- Mo2Al in Fm-3m: GGA-PBE volume 17.7 Å³ per atom
- LaAl2Ga2 in P-3m1: SevenNet-l3i5 (machine-learned potential) volume 23.2 Å³ per atom
- Sr2ZnMnAs3 in C2/m: GGA-PBE volume 24.7 Å³ per atom
- In3P2As in P3m1, (0001) in-plane biaxial strain of +1%: GFN1-xTB (tight binding) volume 27.4 Å³ per atom
- GeSi2 in P-3m1: GGA-PBEsol volume 21.0 Å³ per atom
- SrHfS3 in P3m1: GGA-PBEsol volume 22.8 Å³ per atom
- CSi5 in I-4m2: GGA-PBEsol volume 16.4 Å³ per atom
- GaAl2P3 in Cmc21, Cmc21 chemical order, 56% hetero-pairs: GGA-PBE volume 20.9 Å³ per atom
- perovskite RbMnF3: GGA-PBEsol volume 15.1 Å³ per atom
- Al4HfTiO10 in Amm2, (001) in-plane biaxial strain of +2.4%: GGA-PBEsol volume 10.9 Å³ per atom
- Ge4SSe3 in Pm, under 8 GPa: DFT-LDA volume 18.4 Å³ per atom
- PtNi2 in I4/mmm: PET-OMat-S (machine-learned potential) volume 12.5 Å³ per atom
- EuAgAs in P63/mmc: CHGNet 0.3.0 (machine-learned potential) volume 24.0 Å³ per atom; vs experiment: volume = 23.86 Å³/atom (diffraction)
- GaAlAs2 in P3m1: SCAN volume 22.8 Å³ per atom
- rhombohedral BaTiO3: CHGNet 0.3.0 (machine-learned potential) volume 13.6 Å³ per atom; vs experiment: volume = 12.84 Å³/atom (diffraction)
- LaAsP2 in C2/m, -1.5% biaxial strain in the (010) plane: r²SCAN volume 21.2 Å³ per atom